Computed values

crystal; space group; system; theory; remark; result; measured
intermetallic Pd8AuIn2; C2/m, #12; (001) facet, film 12.1 angstroms in thickness; r²SCAN+SOC; -; DOS near E_F (about ±0.2 eV) 0.588 states/eV per atom; -
Nb2CSSe; P3m1, #156; ultrathin sheet, thickness of 2 layers; r²SCAN+rVV10; -; DOS near E_F (about ±0.2 eV) 0.229 states/eV per atom; -
zirconium tungsten germanide ZrWGe; Pnma, #62; (100) facet, film 14.0 angstroms in thickness; HSEsol+SOC; -; DOS near E_F (about ±0.2 eV) 0.412 states/eV per atom; -
intermetallic Ti4Ru5Sn; P4/mmm, #123; -; DFT (PBEsol); -; DOS near E_F (about ±0.2 eV) 0.212 states/eV per atom; -
L21 Ni2CuSb; -; (110) facet, film 10.4 angstroms in thickness; DFT (PBEsol); -; DOS near E_F (about ±0.2 eV) 0.611 states/eV per atom; -
intermetallic La3Pt2Cu4; -; film, in (001) orientation,, ~8 Å slab cut parallel to {10-11} of the hexagonal parent structure, with Ag occupying the outermost Cu sites; vdW-DF; -; DOS near E_F (about ±0.2 eV) 0.617 states/eV per atom; -
Y3RhPd2InSn2; Amm2; (110) surface, 3.6 Å film; hybrid DFT (HSE06); doubtful; DOS near E_F (about ±0.2 eV) 0.583 states/eV per atom; -
SrScSn; P4/nmm; (100) surface, 9.5 Å film; WC; -; DOS near E_F (about ±0.2 eV) 1.379 states/eV per atom; -
RuPtNi2Al2; P4mm; -; DFT (PBEsol); -; "DOS near E_F (about ±0.2 eV) 0.859 states/eV per atom; G_H 75.24 GPa; modulus of elasticity (Hill average) 201.8 GPa; stiffness matrix element C11 306.4 GPa; stiffness matrix element C12 143.2 GPa; stiffness matrix element C13 199.5 GPa"; -
TiCoGe2; P4/nmm; (100) surface, 3.7 Å film; hybrid DFT (HSE06); doubtful; DOS near E_F (about ±0.2 eV) 0.368 states/eV per atom; -
intermetallic Nb8Ni; I4/mmm, #139; (100) facet, film 4.8 angstroms in thickness; DFT (r2SCAN); doubtful; DOS near E_F (about ±0.2 eV) 1.228 states/eV per atom; -
Ba2TaS2Se2; I4/mmm, #139; (100) facet, film 7.2 angstroms in thickness; rev-vdW-DF2; -; DOS near E_F (about ±0.2 eV) 0.492 states/eV per atom; -
Sr7Ca3; P-1; (001) surface, 10.2 Å film; DFT (PBEsol); -; DOS near E_F (about ±0.2 eV) 1.340 states/eV per atom; -
strontium ruthenium silver phosphide SrRuAgP; P4/nmm, #129; (100) facet, film 6.0 angstroms in thickness; mBEEF; -; DOS near E_F (about ±0.2 eV) 0.526 states/eV per atom; -
intermetallic Ni3Fe; P6_3/mmc, #194; -; LDA (VWN); -; "DOS near E_F (about ±0.2 eV) 0.829 states/eV per atom; near-E_F spin polarization -58.58 %; max. atomic spin moment m_s 2.749 Bohr magnetons"; Ni3Fe (Pm-3m): ordered moment = 2.97 μB (for Fe, neutron diffraction)
ordered ScP0.5As0.5; R-3m, #166; (11-20) facet, film 9.4 angstroms in thickness; hybrid DFT (HSE06); -; DOS near E_F (about ±0.2 eV) 0.196 states/eV per atom; -
calcium iron nickel silicide CaFeNiSi2; I-4m2, #119; -; DFT-LDA; -; DOS near E_F (about ±0.2 eV) 0.531 states/eV per atom; -
BaCoO3; Cmcm; (100) surface, 11.4 Å film; DFT (PBEsol); -; "DOS near E_F (about ±0.2 eV) 0.607 states/eV per atom; near-E_F spin polarization -55.40 %; max. atomic spin moment m_s 1.419 Bohr magnetons"; -
V4Mo5; I4/mmm; (110) surface, 12.9 Å film; r²SCAN+SOC; -; DOS near E_F (about ±0.2 eV) 0.743 states/eV per atom; -
niobium vanadium carbide Nb2VC2; -; film, in (001) orientation,, with a thickness of about 11 Å, orientation given in the ordered crystal's own axes; optB88-vdW; -; DOS near E_F (about ±0.2 eV) 0.675 states/eV per atom; -
intermetallic Ta3Al; Cmcm, #63; (010) facet, film 4.7 angstroms in thickness; DFT (PBEsol); -; DOS near E_F (about ±0.2 eV) 1.056 states/eV per atom; -
intermetallic Cu2Al; Cmcm, #63; (001) facet, film 10.6 angstroms in thickness; DFT (r2SCAN); -; DOS near E_F (about ±0.2 eV) 0.266 states/eV per atom; -
intermetallic AuAgSn2; P2_1/m, #11; -; sX-LDA; -; DOS near E_F (about ±0.2 eV) 0.365 states/eV per atom; -
intermetallic Ca2YGa6; P6/mmm, #191; (10-10) facet, film 6.3 angstroms in thickness; DFT (PBEsol); doubtful; DOS near E_F (about ±0.2 eV) 0.672 states/eV per atom; -